{"formula": "rhombohedral tetraboron carbide", "sg": "#166", "experiment": "band gap 2.1 eV (rhombohedral, 298 K, listed as direct)", "xc": "DFT (PBE)", "calculated widest band gap in the vicinity of the Fermi level [eV]": 1.502, "calculated HOMO-LUMO gap [eV]": 1.502}
{"formula": "rhombohedral Cu3TeS3Cl", "sg": "#160", "case": "Br-on-Cl substitution (Br_Cl), 1 in 4", "xc": "LAK", "calculated widest band gap in the vicinity of the Fermi level [eV]": 1.155, "calculated HOMO-LUMO gap [eV]": 1.155}
{"formula": "monoclinic ordered Hf0.5Ti0.5Cl4", "sg": "#3", "xc": "PBE+D3(BJ)", "calculated widest band gap in the vicinity of the Fermi level [eV]": 2.366, "calculated HOMO-LUMO gap [eV]": 2.366}
{"formula": "rhombohedral CdZn2In2O6", "sg": "#160", "case": "neutral Zn on the In site (Zn_In) (5-fold site), 44-atom cell", "xc": "DFT (LDA)", "remark": "doubtful: a missing or small moment may come from starting with too little spin, or none", "calculated widest band gap in the vicinity of the Fermi level [eV]": 0.461, "calculated HOMO-LUMO gap [eV]": 0.000}
{"formula": "tetragonal LaZnPO", "sg": "#129", "case": "under -2.4% of biaxial strain in the (001) plane (on the ordered crystal's own axes)", "experiment": "unstrained LaZnPO (P4/nmm): band gap 1.5 eV (approximate)", "xc": "DFT (PBE)", "calculated widest band gap in the vicinity of the Fermi level [eV]": 0.788, "calculated HOMO-LUMO gap [eV]": 0.788}
{"formula": "ScHF2", "sg": "P4/mmm", "xc": "DFT (PBEsol)", "calculated widest band gap in the vicinity of the Fermi level [eV]": 2.911, "calculated HOMO-LUMO gap [eV]": 2.911}
{"formula": "orthorhombic Ba3SnTi2O9", "sg": "#35", "xc": "HSEsol", "calculated widest band gap in the vicinity of the Fermi level [eV]": 3.999, "calculated HOMO-LUMO gap [eV]": 3.999}
{"formula": "monoclinic Cd3Zn2S4Se", "sg": "#8", "case": "neutral S monovacancy (V_S) (site 3 of 4), 30-atom cell", "xc": "SCAN", "calculated widest band gap in the vicinity of the Fermi level [eV]": 1.275, "calculated HOMO-LUMO gap [eV]": 1.275}
{"formula": "orthorhombic ordered Sn0.5Si0.5O2", "sg": "#65", "case": "neutral O monovacancy (V_O) (next to 1 Si and 2 Sn), under +2% of biaxial strain in the (001) plane ({001} on the underlying tetragonal axes), 24-atom cell", "xc": "hybrid DFT (HSE06)", "calculated widest band gap in the vicinity of the Fermi level [eV]": 3.385, "calculated HOMO-LUMO gap [eV]": 3.385}
{"formula": "trigonal elemental selenium", "case": "neutral native Se interstitial (Se_i), 27-atom cell", "experiment": "undoped Se (hexagonal, P3121): band gap 1.74 eV (300 K)", "xc": "DFT (PBE)", "calculated widest band gap in the vicinity of the Fermi level [eV]": 0.650, "calculated HOMO-LUMO gap [eV]": 0.650}
{"formula": "monoclinic MgHfTa2O8", "sg": "#3", "xc": "HSEsol", "calculated widest band gap in the vicinity of the Fermi level [eV]": 5.353, "calculated HOMO-LUMO gap [eV]": 5.353}
{"formula": "LaLuO3", "sg": "Pnma", "case": "Cl substituting for O (4-fold site), 8.33% Cl", "experiment": "LaLuO3 (Pnma): optical gap 5.6 eV (at an unstated temperature, on a single crystal)", "xc": "hybrid DFT (HSE06)", "calculated widest band gap in the vicinity of the Fermi level [eV]": 5.090, "calculated HOMO-LUMO gap [eV]": 0.000}
{"formula": "WSSe", "sg": "P-3m1", "case": "P substituting for Se, 12.5% P", "experiment": "WSSe (P3m1): optical gap 1.84 eV (film, 1 layer, photoluminescence band centre)", "xc": "DFT (PBEsol)", "calculated widest band gap in the vicinity of the Fermi level [eV]": 0.584, "calculated HOMO-LUMO gap [eV]": 0.000}
{"formula": "orthorhombic aluminum orthoniobate (AlNbO4)", "sg": "#30", "case": "Si-on-Al substitution (Si_Al), 1 in 4", "xc": "hybrid DFT (HSE06)", "calculated widest band gap in the vicinity of the Fermi level [eV]": 3.580, "calculated HOMO-LUMO gap [eV]": 0.000, "net μ_spin per cell [Bohr magnetons]": 1, "maximum site-projected spin moment [Bohr magnetons]": 0.181}
{"formula": "orthorhombic PbTi3O8", "sg": "#65", "case": "neutral O monovacancy (V_O) (next to 1 Pb and 2 Ti), 24-atom cell", "xc": "DFT (PBEsol)", "calculated widest band gap in the vicinity of the Fermi level [eV]": 1.559, "calculated HOMO-LUMO gap [eV]": 1.559}
{"formula": "In5GaP6", "sg": "P3m1", "xc": "HSE06@PBE", "calculated widest band gap in the vicinity of the Fermi level [eV]": 1.023, "calculated HOMO-LUMO gap [eV]": 1.023}